Computed values

- LiLaTe2 (No. 166): r²SCAN+rVV10 theoretical energy band gap 1.39 eV
- CaSnSiO5 (P-1): DFT-r2SCAN average volume per atom 12.2 Å3/atom; vs experiment: CaSnSiO5 (C2/c): volume 12.16 Å³/atom (diffraction)
- BiCuPdO4 (No. 15): r²SCAN+rVV10 average volume per atom 11.9 Å3/atom
- Ba2Ag9Al6Ge2 (No. 166): DFT-r2SCAN magnetic moment per atom 0.00 Bohr magnetons per atom
- Cs2NaFe3As4 (Ibam): DFT-r2SCAN magnetic moment per atom 0.00 Bohr magnetons per atom
- SrCuSb (No. 194): DFT-r2SCAN average volume per atom 26.1 Å3/atom
- CsHg(PO4)Xe (No. 5): r²SCAN+rVV10 theoretical energy band gap 3.25 eV
- MgBeZnAs2 (No. 156): DFT-HSE06 theoretical minimum vertical gap between the valence and conduction bands 2.15 eV